DFT results

PBEsol run on Ti₂C in I4₁/amd, C-site O, 1 of 8 replaced finished: lattice constant a = 6.018 Å, unit-cell parameter c = 8.533 Å, doped-site bond distance d_avg, averaged over the 6 nearest neighbours = 2.085 Å, atomic volume change ΔΩ/Ω0 = -1.008 %
PBEsol run on InGaAl2O6 in R3 finished: electron band mass = 0.31 m0
LDA (VWN) run on SnSSe in C2/m, free-standing 2D crystal, number of layers: 2 finished: calculated band-gap energy = 0.69 eV [lab value: SnSSe (alloy, P-3m1): band gap 1.59 eV (nanostructure, diffuse reflectance)]
PBE+D3(BJ) run on AlNbAs₂Br₂ in Pm finished: cell volume per atom = 23.7 A^3/atom
r²SCAN+D3(BJ)-ATM run on D023 ZrAl3 in I4/mmm finished: electronic DOS in a window of about ±0.4 eV centered on the Fermi energy = 0.252 states/eV per atom
PBEsol run on α-CsHF₂ finished: Γ-point frequency of the computational cell's topmost phonon branch = 1624 cm-1
LDA run on B₂PAs in P-4m2, neutral H interstitial, 32-atom supercell, elemental reference states (remark: doubtful: it includes the strain energy of another functional's geometry) finished: defect formation enthalpy ΔHf = 1.88 eV
PBEsol run on ordered GaP₀.₅Sb₀.₅ in P3m1, neutral vacancy on the P sublattice, calculated in a cell of 36 atoms finished: mean outward displacement of first-shell atoms from the defect site = -0.557 Å, largest displacement of a host atom = 2.200 Å
HSE06@PBE run on CsNaCl2 in R-3m, (11-20) surface, 8.9 Å film finished: calculated minimum direct band gap = 5.694 eV
WC run on ordered HgS₀.₂Se₀.₈ in R3m (remark: doubtful: it includes the strain energy of another functional's geometry) finished: formation energy from the elements = -0.18 eV atom⁻¹
PBE+D3(BJ) run on CdCl₂ in R-3m, free-standing 2D crystal, number of layers: 3 finished: EA = 4.27 eV
r²SCAN run on GaBPAs in R3m, Si substituting for As, 1 in 7 finished: electronic DOS in a window of about ±0.4 eV centered on the Fermi energy = 0.106 states/eV per atom
PBE+D4 run on (100) ordered Cd₀.₆Hg₀.₄Te surface in I-4m2, 4.6 Å thick film finished: calculated minimum direct band gap = 1.835 eV
r²SCAN run on (110) MnRhP₄ surface in P2/m, 4.8 Å thick film (remark: doubtful) finished: γ_surf = 0.84 J/m2
WC run on TiGeSi in Fdd2, (010) surface, 4.3 Å film finished: workfunction = 4.15 eV
PBEsol run on (110) CoNbO₄ surface in C2/m, 3.6 Å thick film finished: ionization energy = 5.96 eV
AM05 run on (110) FeNi₂ surface in I4/mmm, 8.9 Å thick film finished: electronic DOS in a window of about ±0.2 eV centered on the Fermi energy = 1.000 states/eV per atom, largest local spin magnetic moment μ_spin = 3.017 μ_B
MACE-MPA-0 (machine-learned potential) run on ordered LiAl₀.₂₅Ga₀.₇₅O₂ in C2 finished: formation energy from the elements = -2.33 eV atom⁻¹
r²SCAN+rVV10 run on LaNi₂SnSi in I4mm, Si-site Ga, 1 of 5 replaced finished: electronic DOS in a window of about ±0.4 eV centered on the Fermi energy = 0.675 states/eV per atom
HSE06@PBE run on spinel Na₂MoO₄ finished: calculated band-gap energy = 6.34 eV [lab value: optical gap 4.57 eV (absorption edge from [F(R)hv]^2 plot, UV-Vis diffuse reflectance)]
GFN1-xTB (tight binding) run on ordered Sn₀.₂Si₀.₈C in I-4m2, C-site N (site 3 of 3), 1 of 25 replaced finished: calculated widest DOS gap near the Fermi level EF = 1.864 eV, calculated highest occupied to lowest unoccupied eigenvalue gap = 0.000 eV
PBE run on Hf2RuNi in Fm-3m, (110) surface, 4.5 Å film finished: γ_surf = 1.66 J/m2
HSE06@PBE run on (010) ordered In₀.₅Ga₀.₅N surface in Cm, 8.4 Å thick film finished: ionization energy = 6.20 eV
LDA run on In4Te2SeS in P3m1, Sb substituting for Se, 1 in 4 (remark: doubtful) finished: net spin magnetisation per cell = 0.000 μ_B, largest local spin magnetic moment μ_spin = 0.000 μ_B